At the HSE06 hybrid DFT level, cubic AuRh₇ in Fm3̄m, #225 shows a bulk modulus B of 266 GPa.
At the r2SCAN meta-GGA level, tetragonal Ca₅Pt₂Sn in I4/mcm, #140 (on the lattice of Sr5Pt2Sn) shows a stiffness matrix element C33 of 31.22 GPa, a stiffness matrix element C44 of 12.81 GPa, a Hill-averaged Poisson ratio of 0.212, a polycrystalline P-wave velocity of 2.803 km/s, an aggregate shear-wave velocity V_S of 1.694 km/s and a Debye temperature from elastic constants of 174.4 K.
According to r2SCAN+rVV10, triclinic C₄H₆O₂S₂ in P1̄, #2 has a calculated electronic band gap of 2.70 eV.
According to rev-vdW-DF2, monoclinic Ti₃S₃SeTe₂ in Cm, #8 has an E_form of -1.05 eV atom⁻¹.
At the SevenNet-l3i5 (machine-learned potential) level, hexagonal tin(II) oxide in P6̄2m, #189 shows a V/N of 16.5 Å3/atom. Measurements on SnO (P4/nmm) find a volume of 17.46 Å³/atom (diffraction).
At the HSE06 hybrid DFT level, hexagonal ordered Ti₂Ga₀.₅Al₀.₅N in P6̄m2, #187 shows a calculated electronic band gap of 0.00 eV.
At the M06-SX level, trigonal strontium metaniobate in P3̄1m, #162 shows a calculated smallest valence-to-conduction band gap at the same k-point of 6.040 eV and a median optical transition energy of 10.36 eV. Measurements on SrNb2O6 (P21/c) find a band gap of 4.18 eV (powder, UV-vis diffuse reflectance absorption edge).
According to HSE06 hybrid DFT, stannite Cu2CdSnS4 in I-42m (-1% uniaxial strain along [110]) has an average strain perpendicular to the loading direction of 0.326 %.